Pb4Se4SnTe (R-3m), (11-20) face, 4.3 Å slab / HSE06 hybrid DFT / theoretical direct band gap 1.937 eV [lab value: bulk Pb4Se4SnTe (alloy, Fm-3m): band gap = 0.14 eV (300 K, handbook value)]
AuZn5 (P21/m) / r2SCAN meta-GGA / mean atomic volume 14.9 A^3/atom
Ga3In5Se4Te4 (Cm) / r2SCAN+D3(BJ)-ATM / mean atomic volume 29.8 A^3/atom
monoclinic silver carbonate, nickel at the carbon position, 1 out of 6 / r2SCANh (remark: doubtful) / theoretical largest energy gap near the Fermi level 0.787 eV / net spin magnetic moment per cell 4 Bohr magnetons [lab value: undoped Ag2CO3 (monoclinic, P21/m): band gap = 2.5 eV]
BiInS (C2/m), 2D form, 5-layer stack / r2SCAN+D3(BJ) / orientationally averaged effective hole mass (harmonic average) 0.190 m_0
NiPS (Pca21), (100) face, 10.9 Å slab / BEEF-vdW / work function 5.40 eV
Cu4Ni3 (C2/m), (100) face, 16.1 Å slab / r2SCAN meta-GGA / average nearest-neighbor distance 2.382 angstrom / film thickness t from the outermost nuclear positions 15.26 angstrom / minimum atomic pair distance r_min 2.276 angstrom
La2YNi2B2N3 (I4/mmm), (100) surface, 5.5 Å film / DFT-LDA (remark: doubtful) / density of electronic states g(E) within roughly 0.2 eV on either side of the Fermi level 0.469 states/eV per atom
Hf3Ru4Zr (Pmmm), neutral hafnium vacancy (site 2 of 2), 32-atom simulation cell, with respect to the elemental phases / HSE06 hybrid DFT (remark: doubtful: it includes the strain energy of another functional's geometry) / defect formation energy 4.55 eV
La8Sb5Si (I-4) / DFT (PBEsol) / density of electronic states g(E) within roughly 0.4 eV on either side of the Fermi level 0.867 states/eV per atom
Co5W (P-62m), vanadium at the tungsten position, 1 out of 6 / DFT (PBEsol) (remark: doubtful) / cell parameter a 4.343 angstrom / unit cell dimension c 3.980 angstrom / ⟨d⟩ from the doped site to its 12 NNs 2.486 angstrom / relative variation of the volume per atom -0.672 %
AlAs3Ga3P (P3m1), sulfur at the phosphorus position, 1 out of 4 / r2SCAN+D3(BJ)-ATM (remark: doubtful) / net spin magnetic moment per cell 0.442 Bohr magnetons / largest single-site spin moment (m_max) 0.037 Bohr magnetons